Calculated properties

1. Re2Mo2SSe7 (Cm, No. 8): r2SCAN+rVV10 DOS within ~0.4 eV of EF 0.178 states/eV per atom
2. SnAlLiSc (Pmmm, No. 47), keeping the ScAgAlSn lattice: revTPSS DOS within ~0.2 eV of EF 0.318 states/eV per atom, average vF 6.569 10⁵ m/s
3. Ca4Cu3Zn (Pmm2): PBEsol enthalpy of formation -0.13 eV atom⁻¹
4. Bi2Zn2Ba (I4/mmm, No. 139), uniaxial [110] strain of +1.5%: MACE-MPA-0 (machine-learned potential) elastic strain energy 0.371 meV/atom, uniaxial tensile stress (negative in compression) 0.268 GPa
5. La4Zn4Al3In (Pm): HISS DOS within ~0.4 eV of EF 0.416 states/eV per atom
6. W3TaC2N2 (Cm, No. 8), +1.6% [001] uniaxial strain, lateral dimensions fixed: optB88-vdW DOS within ~0.2 eV of EF 0.238 states/eV per atom
7. Pb2FeC6P6 (P-3, No. 147): r2SCAN+rVV10 cell volume per atom 22.3 A^3/atom
8. Pt2TiSe3Te3 (P31m, No. 157), +2.4% (0001) biaxial strain: r2SCAN+D3(BJ) cell volume per atom 24.6 A^3/atom
9. Ti2Ru7 (Fmmm), on the lattice of Ti2Al7: PBEsol DOS within ~0.2 eV of EF 1.560 states/eV per atom
10. antimony pentachloride (P21/c, No. 14), P = 2 GPa: rVV10 cell volume per atom 24.5 A^3/atom; vs expt.: SbCl5 (P21/c) at ambient pressure: volume = 27.27 Å³/atom (diffraction)
11. VZrHfS6 (P3m1, No. 156), [11-20], [1-100] shear strain component = +2.25%: rev-vdW-DF2 (remark: doubtful: the cells may differ in a second way, such as a distortion that only some of them made, so their differences needn't come from the stated change) shortest center-to-vertex distance in the S coordination polyhedron 2.409 Å
12. C10H8N2 (P21/c, No. 14), P = 4.5 GPa: r2SCAN+rVV10 calculated energy gap 2.96 eV